Calculated properties

- Ag$_6$CaSb$_2$ (P4/mmm): hybrid DFT (HSE06) E$_f$ -0.2 eV/atom
- Co$_3$TaW (Cc): GAM (remark: doubtful: it includes the strain energy of another functional's geometry) E$_f$ 0.2 eV/atom
- C$_4$MoTi$_2$V (C2/m): hybrid DFT (HSE06) E$_f$ -0.7 eV/atom
- Se$_3$Ti (Cmcm): vdW-DF3-opt1 E$_f$ -0.9 eV/atom
- AuBr$_2$ClK$_2$Rb$_2$ (P2/m): hybrid DFT (HSE06) E$_f$ -1.5 eV/atom
- Si$_2$V (Pnma): optB88-vdW (remark: doubtful: it includes the strain energy of another functional's geometry) E$_f$ -0.2 eV/atom; vs experiment: Si2V (P6422): formation enthalpy = -112.4 kJ/mol (powder, high-temperature calorimetry)
- Cu$_3$In (Fm-3m): RPA@r2SCAN E$_f$ 0.0 eV/atom
- Nb$_3$Te$_8$V (P-6m2): DFT-PBEsol (remark: doubtful: it includes the strain energy of another functional's geometry) E$_f$ -0.4 eV/atom
- F$_6$SrTi (Fm-3m): DFT-PBEsol E$_f$ -3.7 eV/atom
- FeNiPt$_{10}$ (P2/m): DFT (r2SCAN) (remark: not the ground state) E$_f$ -0.1 eV/atom
- LaSbZn (P6$_3$/mmc): r2SCAN+SOC (remark: doubtful: it includes the strain energy of another functional's geometry) E$_f$ -0.8 eV/atom
- SbSeBr (P3m1), P3m1 order with 12% unlike pairs: HSE06+D3(BJ) (remark: doubtful: it includes the strain energy of another functional's geometry) E$_f$ -0.3 eV/atom